r²SCAN run on BaGeO3 in P-1 finished: volume per atom = 17.3 Å³ per atom
vdW-DF-cx run on SrMg3Ga2 in C2/m, monoclinic finished: theoretical E_gap = 0.00 eV
r²SCAN run on Ti3Al2 in R-3m, rhombohedral finished: theoretical E_gap = 0.00 eV
r²SCAN run on Ti6IrAu(111) slab in Pm-3, cubic finished: surface energy γ = 2.10 J m⁻²
r²SCAN run on LuPd2Si(301) slab in Pnma, orthorhombic finished: surface energy γ = 1.59 J m⁻²
r²SCAN run on D019 Fe3Ga in P63/mmc, hexagonal finished: largest local moment = 2.61 μ_B, saturation magnetization = 1.77 T, magnitude of the spin polarisation P at the Fermi energy = 22 %, energy gain of the FM state over the most stable alternative spin configuration = 61 meV per magnetic atom [experimental value: Fe3Ga (Fm-3m): ordered moment 1.7 μB (for Fe)]
rev-vdW-DF2 run on HfS3 in P21/m, monoclinic finished: D_calc = 5.60 g/cm3, decomposition energy ΔEd (compound minus competing phases) = -56 meV per atom [experimental value: density 5.7 g/cm³]
r2SCAN+U run on CuMg14CdO16 in Pmmm finished: elastic shear modulus = 116 GPa, Young's modulus = 282 GPa
r2SCAN+rVV10 run on MgGa2Se2S2 in R-3m, rhombohedral finished: static dielectric constant κ = 9.1
r2SCAN+rVV10 run on beta-WB in Cmcm, (010) surface finished: vacuum work function = 4.64 eV
r²SCAN run on Pt5Ge in C2/m, monoclinic finished: elastic shear modulus = 45 GPa, Young's modulus = 127 GPa
r²SCAN run on ScNi4In in F-43m, cubic finished: compression modulus = 164 GPa